HfWO₄ (No. 2), (100) slab, 15.0 Å film; DFT (LDA); WF: 3.71 eV
Cs₂PbGeI₆ (No. 225); DFT (PBEsol); average volume per atom: 44.1 Å³/atom
LaCuOS (No. 187), (112̄0) slab, 6.0 Å film; DFT (PBE); CBM depth below vacuum: 1.92 eV
Si₅C₇ (No. 1); PET-MAD-S 1.6 (machine-learned potential); bulk modulus B: 200 GPa
anatase-type ZrO₂; PET-OMAD-S (machine-learned potential); average volume per atom: 14.2 Å³/atom [expt.: ZrO2 (P21/c): volume 11.88 Å³/atom (diffraction)]
w-BN (No. 186), (112̄0) slab, 11.5 Å film; DFT (r2SCAN) (remark: doubtful: it includes the strain energy of another functional's geometry); specific surface energy: 2.35 J m⁻²
α-GeSe, 2D sheet, 2 layers; DFT (PBE); computed direct band gap: 0.985 eV [expt.: GeSe (Pnma): smallest direct gap 1.52 eV (nanostructure, 4 layers, diffuse reflectance)]
BaScO2I (Cmcm); r2SCAN+D3(BJ)-ATM (remark: doubtful: it includes the strain energy of another functional's geometry); formation energy per atom: -3.07 eV/atom